First-principles data

Cs2SiClBr5 (space group I4mm) was studied in PET-OMAD-S+D3(BJ) (machine-learned potential), where its volume equals 29.6 Å³ per atom.
wurtzite CdSe (space group P63mc) (+1% biaxial strain in the (10-10) plane) was studied in BEEF-vdW, where its volume equals 30.9 Å³ per atom. As measured, unstrained CdSe (P63mc) has a volume of 28.05 Å³/atom (diffraction).
MoAs2 (space group C2/m) (started as C2) was studied in r²SCAN, where its volume equals 17.0 Å³ per atom. As measured, MoAs2 (C2) has a volume of 16.77 Å³/atom (diffraction).
monoclinic RbK2InCl4 (space group #10) was studied in r²SCAN+rVV10, where its volume equals 31.8 Å³ per atom.
Within LDA, hexagonal molybdenum dinitride (space group #194) (+2.4% uniaxial strain along [1-100]) is found to have a volume of 9.4 Å³ per atom.
Sr2AuAl (space group R3m) was studied in r²SCAN, where its volume equals 36.0 Å³ per atom.
cubic CuZn3Te4 (space group #215) (+2% biaxial strain in the (110) plane) was studied in MACE-MPA-0 (machine-learned potential), where its volume equals 29.9 Å³ per atom.
triclinic SnGe7Si4 (space group #1) (+0.8% biaxial strain in the (001) plane) was studied in PBEsol, where its volume equals 22.9 Å³ per atom.
Within PBEsol, tetragonal TaAuPtNi (space group #119) is found to have a volume of 14.7 Å³ per atom.
Within MACE-MPA-0 (machine-learned potential), Sc2HfAg (space group P4/mmm) is found to have a volume of 21.7 Å³ per atom.
Within r²SCAN+D3(BJ), hexagonal niobium(IV) oxide (space group #194) is found to have a volume of 12.3 Å³ per atom. As measured, NbO2 (I41/a) has a volume of 11.68 Å³/atom (diffraction).
Within MACE-MPA-0 (machine-learned potential), CdHg4Se4Te (space group Cm) is found to have a volume of 32.1 Å³ per atom.
tetragonal CsAgC2 (space group #131) was studied in vdW-DF2, where its volume equals 32.0 Å³ per atom.
tetragonal TaIrRhIn (space group #119) was studied in HSE12s, where its volume equals 15.9 Å³ per atom.
tetragonal CsNaCdSe2 (space group #119) was studied in r²SCAN-L, where its volume equals 30.7 Å³ per atom.
Within HSE06, BaMnNiSbAs (space group C2221) (remark: doubtful) is found to have a volume of 24.4 Å³ per atom.
wurtzite gallium mononitride was studied in PBEsol, where its volume equals 11.4 Å³ per atom. As measured, it has a volume of 11.52 Å³/atom (diffraction).
rhombohedral In4GaP2Sb3 (space group #160) (+1.6% biaxial strain in the (0001) plane) was studied in r²SCAN, where its volume equals 30.7 Å³ per atom.
trigonal Si7Ge9 (space group #156) (+0.8% uniaxial strain along [0001]) was studied in LDA, where its volume equals 20.9 Å³ per atom.
monoclinic NaAlSe2 (space group #15) (+1.6% biaxial strain in the (001) plane) was studied in LDA (remark: doubtful: it relaxed to a cell whose proportions differ from the given one's by over 8%), where its volume equals 23.6 Å³ per atom.
orthorhombic La2CuSbS5 (space group #46) was studied in PBEsol, where its volume equals 20.5 Å³ per atom.
Within rMS-RPBEl, orthorhombic CaLaAu4 (space group #44) is found to have a volume of 23.2 Å³ per atom.
monoclinic PbSn2ZnS4 (space group #8) was studied in PET-MAD-S 1.6 (machine-learned potential), where its volume equals 25.7 Å³ per atom.
zircon-type hafnium(IV) silicate (+1% uniaxial strain along [001]) was studied in HSE06, where its volume equals 10.8 Å³ per atom. Experiment gives unstrained HfSiO4 (I41/amd) a volume of 10.73 Å³/atom (diffraction).
Within MACE-MPA-0 (machine-learned potential), CaGa3 (space group Pm-3m) is found to have a volume of 20.5 Å³ per atom.
Within rVV10, monoclinic Zr2TeSe6 (space group #12) is found to have a volume of 27.7 Å³ per atom.
Within rev-vdW-DF2, PdPt2Al3 (space group P4/mmm) is found to have a volume of 14.5 Å³ per atom.
KBa2TlI6 (space group R3) was studied in PET-MAD-S 1.6 (machine-learned potential), where its volume equals 52.3 Å³ per atom.
Within PBEsol, tetragonal lanthanum orthoantimonate (space group #88) is found to have a volume of 14.1 Å³ per atom.
tetragonal Zr4PdZn (space group #123) was studied in r²SCAN+SOC, where its volume equals 20.1 Å³ per atom.
NaLaTi2O6 (space group C2/m) was studied in SevenNet-0 (machine-learned potential), where its volume equals 16.3 Å³ per atom.
monoclinic InAl3P3As (space group #6) was studied in HSE06, where its volume equals 22.3 Å³ per atom.